First-principles data

crystal	symmetry	case	method	remark	result	measured
NiZnInBi	P3m1	+1.5% biaxial strain in the (0001) plane	DFT (PBEsol)	-	mean atomic volume 20.3 Å^3/atom	-
GeBiGaTe4	I-4m2	-	DFT (PBE)	-	formation enthalpy -0.03 eV atom⁻¹	-
WVS2Te2	P3m1	on the lattice of WMoS2Te2	rVV10	-	DOS at the Fermi level 0.288 states/eV per atom; spin polarization near E_F -71.91 %; maximum spin magnetic moment on a single atom 0.666 μ_B	-
Sb3GaSe4Te2	-	sheet	RPBE+D3	doubtful	ionization energy 4.84 eV	-
face-centered cubic Ti	-	-	MEAM (force field)	-	mean atomic volume 17.7 Å^3/atom	Ti (P63/mmc): volume = 17.66 Å³/atom (diffraction)
BaSr2Zn3O6	C2	-	rigid-ion Morse (force field)	-	arithmetic mean of the Voigt and Reuss shear moduli 27.32 GPa; Young's modulus E in the Hill approximation 73.52 GPa; Poisson's ratio (Hill) 0.345; longitudinal wave speed c_L in a polycrystal 4.685 km/s; transverse elastic wave velocity in the polycrystal 2.277 km/s; elastic Debye temperature θ_D 303.1 K	-
Cu	Fm-3m	-	DFT (PBEsol)	-	mean atomic volume 11.5 Å^3/atom	volume = 11.81 Å³/atom (diffraction)
antiperovskite Cr3GaN	-	-1.5% uniaxial strain along [111]	DFT (PBE)	-	D(E) averaged from about 0.2 eV below to about 0.2 eV above E_F 1.037 states/eV per atom; E(ε) − E(0) 1.778 meV per atom; σ (uniaxial, tension positive) -3.420 GPa	-
MoNiSi4	R-3m	at 2.5 GPa	WC	doubtful	D(E) averaged from about 0.2 eV below to about 0.2 eV above E_F 0.246 states/eV per atom	-
HT-clinoenstatite MgSiO3	-	-	PET-OMAD-S (machine-learned potential)	-	mean atomic volume 10.9 Å^3/atom	MgSiO3 (Pbca): volume = 10.41 Å³/atom (diffraction)
ordered Cs0.25K0.75Cl	Pm-3m	-1.6% biaxial strain in the (001) plane	DFT (PBE)	without LO-TO splitting	highest Γ-point phonon frequency 173 cm⁻¹	-
γ-MgH2	-	started as Pbcn	GW (G0W0 from PBE)	-	calculated band-gap energy 5.66 eV	-
Mg6S5Se	P3m1	-	DFT (PBE)	doubtful: it includes the strain energy of another functional's geometry	formation enthalpy -1.41 eV atom⁻¹	-
CsLuMn2O6	P-6m2	at 6 GPa	DFT (PBE)	-	mean atomic volume 12.3 Å^3/atom	-
Ti3Mo3C2P4	P-3m1	-	PET-OMAD-S (machine-learned potential)	-	second-order elastic constant C44 146.1 GPa; Poisson's ratio (Hill) 0.258; longitudinal wave speed c_L in a polycrystal 7.693 km/s; transverse elastic wave velocity in the polycrystal 4.394 km/s; elastic Debye temperature θ_D 618.9 K	-
ordered LuGa0.5Al0.5O3	C2/m	-	MACE-MPA-0 (machine-learned potential)	without LO-TO splitting	highest Γ-point phonon frequency 725 cm⁻¹	-